1. HoPt<sub>2</sub>Ge (Pnma, #62): DFT-PBE formation energy per atom -1.03 eV/atom
2. K<sub>4</sub>Zr<sub>3</sub>Sn<sub>2</sub>S<sub>10</sub> (C2, #5): r2SCAN+rVV10 formation energy per atom -1.50 eV/atom
3. BaZn<sub>2</sub>Sb<sub>2</sub> (Pnma, #62), no spin: DFT (r2SCAN) formation energy per atom -0.67 eV/atom
4. K2B11C (I4mm): DFT (r2SCAN) formation energy per atom -0.13 eV/atom
5. FeSb<sub>3</sub> (R-3c, #167): DFT-PBE formation energy per atom 0.18 eV/atom
6. RbPO<sub>3</sub> (Cc, #9): hybrid DFT (HSE06) formation energy per atom -2.35 eV/atom [observed: RbPO3 (P21/c): formation enthalpy -1237 kJ/mol (298.15 K, National Bureau of Standards evaluation of decomposition pressures)]
7. WOF<sub>4</sub> (P-1, #2): r2SCAN+D4 formation energy per atom -2.77 eV/atom [observed: WOF4 (C2/m): formation enthalpy -1414.5 kJ/mol (298 K)]
8. h-BN (P63/mmc): vdW-DF-cx formation energy per atom -1.32 eV/atom [observed: formation enthalpy -254.4 kJ/mol, or -1.318 eV/atom (hexagonal, 298 K)]
9. BaIr<sub>4</sub>As<sub>12</sub> (Im-3, #204): DFT (r2SCAN) formation energy per atom -0.54 eV/atom
10. BeSO4·4H2O (P-4m2): r2SCAN+rVV10 formation energy per atom -1.39 eV/atom [observed: BeSO4(H2O)4 (I-4c2): formation enthalpy -2411.2 kJ/mol (298 K)]
11. YMnBr (P-3m1, #164): r2SCAN+rVV10 formation energy per atom -1.00 eV/atom
12. ScRhPd8 (Amm2): DFT-PBE formation energy per atom -0.31 eV/atom
13. VBO<sub>4</sub> (I-4, #82), no spin: r2SCAN+U formation energy per atom -2.42 eV/atom
14. CdCrF5 (Immm): r2SCAN+U formation energy per atom -2.78 eV/atom
15. MnCrVS<sub>3</sub> (Cc, #9): DFT (r2SCAN) formation energy per atom -1.07 eV/atom
16. KCr<sub>2</sub>H<sub>6</sub> (I4<sub>1</sub>/amd, #141): DFT (r2SCAN) formation energy per atom -0.15 eV/atom
17. CsIClF<sub>3</sub> (Immm, #71): r2SCAN+rVV10 formation energy per atom -1.82 eV/atom
18. YSbO<sub>3</sub> (R-3, #148): r2SCAN+U formation energy per atom -2.66 eV/atom
19. Ti<sub>5</sub>Rh (C2/m, #12): DFT-PBE formation energy per atom -0.30 eV/atom
20. HfIBr (P2<sub>1</sub>/m, #11): HSEsol formation energy per atom -1.11 eV/atom
21. CaNiSn (P4/nmm): DFT (r2SCAN) formation energy per atom -0.28 eV/atom
22. Nb(BF<sub>4</sub>)F<sub>4</sub> (Fmm2, #42): DFT (r2SCAN) formation energy per atom -3.17 eV/atom
23. Rb2CuSb (C2/m): HSEsol formation energy per atom -0.31 eV/atom
24. CsAl<sub>2</sub>I<sub>7</sub> (I4<sub>1</sub>md, #109): DFT-PBE formation energy per atom -0.88 eV/atom
25. Cr<sub>5</sub>ReB<sub>3</sub> (Ima2, #46): DFT (r2SCAN) formation energy per atom -0.24 eV/atom
26. Zr<sub>2</sub>Ti<sub>3</sub>Si<sub>4</sub> (P4<sub>1</sub>2<sub>1</sub>2, #92): DFT (r2SCAN) formation energy per atom -0.96 eV/atom
27. Ge<sub>4</sub>SbTe<sub>5</sub> (I4/m, #87): r2SCAN+D4 formation energy per atom 0.03 eV/atom
28. CoPO<sub>4</sub> (C222<sub>1</sub>, #20): r2SCAN+U formation energy per atom -1.89 eV/atom
29. LuRhGe2 (Pnma): DFT (r2SCAN) formation energy per atom -0.79 eV/atom
30. Li<sub>5</sub>Te<sub>2</sub>I (R3m, #160): HSEsol formation energy per atom -1.18 eV/atom
31. Ra<sub>3</sub>FeIrO<sub>7</sub> (I4mm, #107): r2SCAN+U formation energy per atom -2.11 eV/atom
32. RhSn<sub>4</sub> (I4<sub>1</sub>/amd, #141): DFT-PBE formation energy per atom -0.17 eV/atom